Calculated properties

crystal, space group, case, expt., functional, remark, result
ordered SrS0.2Se0.8, No. 71, -, -, N12-SX, -, theoretical smallest direct gap 3.357 eV
CuAg5As2S8, No. 5, -, -, HSE06, -, theoretical smallest direct gap 1.622 eV
GaSiGe2C3N, Pm, -, -, HISS+SOC, -, theoretical smallest direct gap 4.541 eV; hole mass (harmonic mean over directions) 0.531 m_e
N-niobium pentoxide, -, -, "Nb2O5 (orthorhombic, Pbam): band gap = 3.5 eV", LDA, -, theoretical smallest direct gap 2.087 eV
B-tantalum pentoxide, No. 15, +1% (001) biaxial strain, "unstrained Ta2O5 (Amm2): band gap = 4.0 eV (powder, diffuse reflectance)", TM, -, theoretical smallest direct gap 3.340 eV
La3CuZrS7, No. 173, -, -, PBEsol, -, theoretical smallest direct gap 1.915 eV
CaSbO3, R-3, on the lattice of CaBiO3, -, r²SCAN, -, theoretical smallest direct gap 2.162 eV
SbNS2F6, No. 12, under 4 GPa pressure, -, r2SCAN+D3(BJ), -, theoretical smallest direct gap 2.563 eV
CdIn2GeP4, No. 121, at the lattice parameters of CdIn2GeAs4, -, evGW@r2SCAN, -, theoretical smallest direct gap 0.821 eV
C4H10N12O8, No. 15, under 6 GPa pressure, -, LDA, -, theoretical smallest direct gap 3.092 eV
C6H12Se2, P-1, -, -, optB88-vdW, -, theoretical smallest direct gap 1.883 eV
RbMgAs, No. 129, at the lattice parameters of RbMgSb, -, HSE06, -, theoretical smallest direct gap 1.229 eV; elastic constant C11 37.61 GPa; elastic constant C12 -0.09 GPa; elastic constant C13 0.74 GPa; elastic constant C33 -3.22 GPa; elastic constant C44 9.61 GPa
Mg3Cd3S4Se2, No. 156, at the lattice parameters of Mg3Zn3S4Se2, -, r2SCAN0, -, theoretical smallest direct gap 3.703 eV
In2SnF4, I4/mmm, on the lattice of In2PbF4, -, LDA, -, theoretical smallest direct gap 1.764 eV
Ba3SiBr2, No. 71, -, -, r²SCAN, doubtful: the gap is so narrow that the bands may be crossed or inverted, theoretical smallest direct gap 0.080 eV
Hf3SSe3Te2, Cm, +0.8% biaxial strain in the (100) plane, -, HSE06+D3(BJ), -, theoretical smallest direct gap 0.815 eV
Pb4Sb6S13, No. 1, under 1 GPa pressure, -, LDA, -, theoretical smallest direct gap 0.885 eV
barium sulfide, No. 194, "[0001], [11-20] shear strain component = +6.75%", "unstrained BaS (NaCl structure, Fm-3m): smallest direct gap = 3.94 eV (2 K, at X)", HSE06, -, theoretical smallest direct gap 3.171 eV; energy relative to the unstrained cell 10.75 meV/atom; shear stress 1.562 GPa
ordered Cd0.75Zn0.25Se, No. 215, -, -, MS-PBEl, -, theoretical smallest direct gap 0.983 eV
HfSn4Se10, No. 164, -1.5% (0001) biaxial strain, -, r2SCAN+D3(BJ), -, theoretical smallest direct gap 1.208 eV
In2Ga2B4AsP7, No. 1, "P1 ordered phase, 17% dissimilar pairs", -, GW (G₀W₀@HSE06), doubtful: a label or description may not fit the structure that was computed, theoretical smallest direct gap 1.057 eV
Cd2OSe, No. 122, under 2 GPa pressure, -, HSE06, -, theoretical smallest direct gap 0.904 eV
LaInAl2O6, No. 155, -, -, HSE06@PBE, -, theoretical smallest direct gap 3.492 eV
ordered Hf0.75Ti0.25O2, No. 121, -, -, HSE06, -, theoretical smallest direct gap 5.404 eV